Formula  Symmetry  Case  Theory  Remark  Result  expt.
rhombohedral RuCo3  #166  biaxially strained by -3% in the (0001) plane, cell otherwise fixed  PBE  -  density of states within about 0.2 eV of the Fermi level 1.270 states/eV per atom; mean Fermi velocity 3.258 10⁵ m/s; spin polarisation near the Fermi level -29.81 %; largest spin moment on one atom 1.607 μB  -
hexagonal TaC  #187  cell parameters taken from TaN  PET-OMat-S (machine-learned potential)  -  elastic constant C44 110.1 GPa; Poisson's ratio (Hill average) 0.317; longitudinal speed of sound in a polycrystal 6.069 km/s; transverse speed of sound in a polycrystal 3.140 km/s; elastic Debye temperature 471.1 K  unstrained TaC (NaCl type, Fm-3m): Debye temperature = 459 K (298 K, diffraction, X-ray Debye-Waller factors); unstrained TaC (face centered cubic, Fm-3m): Poisson's ratio = 0.24
Mg3ZnF8  Imm2  -  PBEsol  -  energy relative to the Cmmm order 0.060 meV/atom  -
CaHfO2  R3m  -  PBEsol  doubtful  hole mass (harmonic mean over directions) 1.274 m_e  -
trigonal ordered HgS0.5Se0.5  #156  -  PET-OMat-S (machine-learned potential)  -  elastic constant C44 12.98 GPa; Poisson's ratio (Hill average) 0.352; longitudinal speed of sound in a polycrystal 2.956 km/s; transverse speed of sound in a polycrystal 1.414 km/s; elastic Debye temperature 154.3 K  -
orthorhombic CsO  #71  uniaxially strained by +1% along [001]  PBEsol  -  volume 25.5 Å³/atom  unstrained CsO (Immm): volume = 26.11 Å³/atom (diffraction)
NbWS2Se2  -  isolated sheet, ε = +1% along the shortest lattice translation, zero transverse strain  PBEsol  doubtful  work function 5.46 eV  -
wurtzite BeO  #186  biaxially strained by +3.6% in the (0001) plane, cell otherwise fixed  GW (G0W0 from PBE)  -  theoretical smallest direct gap 9.255 eV  unstrained BeO (wurtzite, P63mc): band gap = 10.6 eV
tetragonal LaRhSi3  #107  -  r2SCAN  -  theoretical band gap 0.00 eV  band gap = 0 eV (tI10 (BaNiSn3 type), a metal, no gap)
tetragonal H2O  #102  uniaxially strained by +1.2% along [001]  r²SCAN+D3(BJ)  -  electron effective mass 0.45 m_e  -
trigonal Ir2ZnSi2  #164  -  PBE  -  formation energy -0.41 eV/atom  -
trigonal In2Al2N3Sb  #156  -  optB88-vdW  -  density of states within about 0.2 eV of the Fermi level 0.139 states/eV per atom  -
tetragonal WAl3  #139  -  revPBE  -  density of states within about 0.2 eV of the Fermi level 0.648 states/eV per atom; mean Fermi velocity 4.019 10⁵ m/s  -
KScNb2O6  Amm2  -  MACE-MPA-0 (machine-learned potential)  -  shear modulus (Hill average) 54.85 GPa; Young's modulus (Hill average) 145.2 GPa; Poisson's ratio (Hill average) 0.324; longitudinal speed of sound in a polycrystal 6.837 km/s; transverse speed of sound in a polycrystal 3.490 km/s; elastic Debye temperature 489.0 K  -
trigonal PbHg5SeTe5  #156  -  PBE  -  formation energy -0.16 eV/atom  -
trigonal WMo3S3Se5  #156  under biaxial strain of +1.6% in the (0001) plane  GFN1-xTB (tight binding)  -  hole mass (harmonic mean over directions) 1.173 m_e; energy relative to the unstrained cell 5.191 meV/atom; mean in-plane stress, positive in tension 2.680 GPa  -
orthorhombic ordered W0.5Mo0.5O3  #65  pressure: 5 GPa  PBEsol  -  volume 14.6 Å³/atom  -
rhombohedral ordered GeSe0.4Te0.6  #166  pressure: 2 GPa  PET-OMat-S (machine-learned potential)  -  volume 24.3 Å³/atom  -
zinc-blende MgTe  -  -  PBEsol  -  density 3.776 g/cm³; mean distance to the nearest neighbour 2.789 Å; lattice constant a 6.441 Å; shortest distance from Mg to another atom 2.789 Å  a = 6.42 Å (zincblende); MgTe (phase not stated): density = 3.86 g/cm³ (hexagonal)
HfTi6N7  I4/mmm  -1% biaxial strain in the (001) plane  PET-OMat-S (machine-learned potential)  -  energy relative to the unstrained cell 3.841 meV/atom; mean in-plane stress, positive in tension -6.316 GPa  -
trigonal CdZn5S5Se  #156  under biaxial strain of +2% in the (11-20) plane  PBE+D3  -  theoretical smallest direct gap 1.188 eV  -
B2 RbCl  -  under biaxial strain of +2.4% in the (110) plane  PBEsol  -  volume 30.3 Å³/atom  unstrained RbCl (Fm-3m): volume = 35.63 Å³/atom (diffraction)
MnFe6Co  I4/mmm  -  MEAM (force field)  -  volume 11.7 Å³/atom  -
Sn3GeS8  -  sheet  PBE  -  electron effective mass 0.40 m_e  -